tetragonal SrS<sub>2</sub>(001) with a cubic NaBr(100) overlayer, fit 2 was studied in r2SCAN+rVV10 with HSE06 band edges, where its valence band discontinuity ΔE<sub>v</sub> (positive if higher in NaBr) equals -0.662 eV and its conduction band discontinuity ΔE<sub>c</sub> (positive if higher in NaBr) equals 2.30 eV.
Within r2SCAN+rVV10 with HSE06 band edges, Ruddlesden-Popper Ba<sub>2</sub>ZrS<sub>4</sub>(001) with a cubic NaF(100) overlayer, fit 2 is found to have a valence band discontinuity ΔE<sub>v</sub> (positive if higher in NaF) of -4.28 eV and a conduction band discontinuity ΔE<sub>c</sub> (positive if higher in NaF) of 3.19 eV.
Within r2SCAN+rVV10, tetragonal ZrO<sub>2</sub>(001) with a L12 NbIr<sub>3</sub>(100) overlayer is found to have a shortest interatomic distance across the interface of 2.00 Å and an interface dipole Δ of 0.956 eV.
Experiment gives TaC (Fm-3m) a volume of 11.04 Å³/atom (diffraction). Within r2SCAN, WC-type tantalum carbide is found to have an atomic volume of 11.6 Å3/atom.